Simulation summary

Task: estimate the PBEsol result for tetragonal OsAl2 [I4/mmm].
Answer: volume per atom 14 Å³/atom

Q: What does PBE give for NaCl-type scandium phosphide (at 4 GPa)?
A: The volume per atom is 18 Å³/atom.
In experiments on ScP (Fm-3m) at ambient pressure, the volume is 18.74 Å³/atom (diffraction).

Q: What does PBEsol give for tetragonal Ti2HfCN2 [I4/mmm]?
A: The volume per atom is 10 Å³/atom.

Task: estimate the PBEsol result for tetragonal InAl2As3 [I-4m2].
Answer: volume per atom 25 Å³/atom